Crystal & Symmetry & Case & Functional & Remark & Result & measured \\
\hline
triclinic Al$_{2}$In$_{5}$SiSb$_{6}$ & No. 1 & far pair & DFT (PBEsol) & - & calculated widest gap near the Fermi level 0.281 eV; calculated gap between filled and empty levels 0.000 eV & - \\
cubic perovskite barium zirconate & - & neutral interstitial Ar, 40-atom cell & HSE06 hybrid DFT & - & calculated widest gap near the Fermi level 4.216 eV; calculated gap between filled and empty levels 4.216 eV & undoped BaZrO3 (cubic perovskite, Pm-3m): band gap = 5.3 eV \\
lithium niobite (LiNbO$_{2}$) & - & Fe atom occupying a Nb lattice site, 1 in 8 & HSE12s & - & calculated widest gap near the Fermi level 0.299 eV; calculated gap between filled and empty levels 0.000 eV; net spin moment of the cell 3 μB; largest spin moment on one atom 3.611 μB & - \\
Cu2In2S3Te & C2 & I substituting for S (site 1 of 2), 8.33% I & HSE06 hybrid DFT & - & calculated widest gap near the Fermi level 0.736 eV; calculated gap between filled and empty levels 0.000 eV & - \\
tetragonal Rb$_{2}$AsOF$_{5}$ & No. 107 & neutral vacant O site, 36-atom cell & HSEsol & - & calculated widest gap near the Fermi level 5.050 eV; calculated gap between filled and empty levels 5.050 eV & - \\
cubic boron nitride & No. 216 & Co atom occupying a B lattice site, 12.5% Co & TASK & - & calculated widest gap near the Fermi level 2.044 eV; calculated gap between filled and empty levels 0.000 eV & undoped BN (cubic, F-43m): band gap = 6.4 eV \\
orthorhombic Zn$_{5}$CdSe$_{6}$ & No. 21 & Fe atom occupying a Zn lattice site (site 1 of 3), 1 in 10 & PBE0 & - & calculated widest gap near the Fermi level 2.727 eV; calculated gap between filled and empty levels 2.727 eV; net spin moment of the cell 4 μB; largest spin moment on one atom 3.548 μB & undoped Zn5CdSe6 (alloy, F-43m): band gap = 2.43 eV (295 K, free-exciton photoluminescence) \\
trigonal Ba$_{2}$H$_{3}$Br & No. 164 & Cl atom occupying a Br lattice site, 1 in 9 & DFT (PBEsol) & - & calculated widest gap near the Fermi level 1.937 eV; calculated gap between filled and empty levels 1.937 eV & - \\
tetragonal Al$_{2}$CdTe$_{4}$ & No. 111 & neutral interstitial He, 28-atom cell & MGGAC & - & calculated widest gap near the Fermi level 2.553 eV; calculated gap between filled and empty levels 2.553 eV & - \\
triclinic Na$_{2}$SVO$_{4}$F$_{3}$ & No. 2 & neutral vacant Na site (next to 2 F and 5 O), 44-atom cell & HISS & doubtful & calculated widest gap near the Fermi level 1.110 eV & - \\
monoclinic Ag$_{3}$P$_{11}$ & No. 8 & - & rev-vdW-DF2 & - & calculated widest gap near the Fermi level 0.816 eV; calculated gap between filled and empty levels 0.816 eV & - \\
chalcopyrite copper aluminum disulfide & - & Bi atom occupying an Al lattice site, 1 in 10 & r2SCAN meta-GGA & - & calculated widest gap near the Fermi level 1.872 eV; calculated gap between filled and empty levels 1.872 eV & undoped CuAlS2 (chalcopyrite, I-42d): band gap = 3.5 eV \\
monoclinic Ag$_{2}$GeTe$_{3}$ & No. 9 & - & PBE0 & doubtful & calculated widest gap near the Fermi level 1.039 eV; calculated gap between filled and empty levels 1.039 eV & Ag2GeTe3 (phase not stated): band gap = 0.25 eV (electrical) \\
triclinic HPb$_{2}$PF$_{10}$ & No. 2 & O atom occupying a F lattice site (site 3 of 5), 5% O & rVV10 & - & calculated widest gap near the Fermi level 3.825 eV; calculated gap between filled and empty levels 0.792 eV & - \\
ScTl2BiS4 & P2/m & - & LAK & - & calculated widest gap near the Fermi level 1.266 eV; calculated gap between filled and empty levels 1.266 eV & - \\
β-germanium nitride & - & Ta atom occupying a Ge lattice site, 1 in 12 & DFT-LDA & doubtful: the moment doesn't fit the electron count, so bands are partly filled on this k-mesh & calculated widest gap near the Fermi level 2.145 eV; calculated gap between filled and empty levels 0.000 eV & - \\
triclinic In$_{5}$ScCN$_{5}$ & No. 1 & close pair & OFR2 & - & calculated widest gap near the Fermi level 0.332 eV; calculated gap between filled and empty levels 0.332 eV & - \\
rhombohedral Zn$_{5}$Cd$_{2}$S$_{7}$ & No. 160 & neutral interstitial H, 42-atom cell & optPBE-vdW & doubtful: the moment doesn't fit the electron count, so bands are partly filled on this k-mesh & calculated widest gap near the Fermi level 1.255 eV; calculated gap between filled and empty levels 0.000 eV & - \\
KLaO2 & P63/mmc & neutral O vacancy, 32-atom cell & HSE06 hybrid DFT & - & calculated widest gap near the Fermi level 3.550 eV; calculated gap between filled and empty levels 1.085 eV & - \\
orthorhombic bismuth tantalate & No. 30 & neutral vacant O site (3-fold site), 24-atom cell & HISS & doubtful & calculated widest gap near the Fermi level 2.385 eV & undoped BiTaO4 (P-1): band gap = 2.77 eV (powder, UV-visible diffuse reflectance) \\
monoclinic Cd$_{5}$B$_{3}$O$_{9}$Cl & No. 8 & neutral Cd self-interstitial, 36-atom cell & HSE06 hybrid DFT & - & calculated widest gap near the Fermi level 2.153 eV; calculated gap between filled and empty levels 2.153 eV & - \\
orthorhombic MoMg$_{3}$N$_{4}$ & No. 31 & - & HSE06 hybrid DFT & - & calculated widest gap near the Fermi level 4.259 eV; calculated gap between filled and empty levels 4.259 eV & - \\
monoclinic Bi$_{3}$SbTe$_{6}$ & No. 11 & Zr atom occupying a Bi lattice site (site 2 of 3), 1 in 12 & HSE06 hybrid DFT & - & calculated widest gap near the Fermi level 0.861 eV; calculated gap between filled and empty levels 0.000 eV & - \\
InGa2AlS6 & C2/c & - & DD-r2SCANH & - & calculated widest gap near the Fermi level 2.695 eV; calculated gap between filled and empty levels 2.695 eV & - \\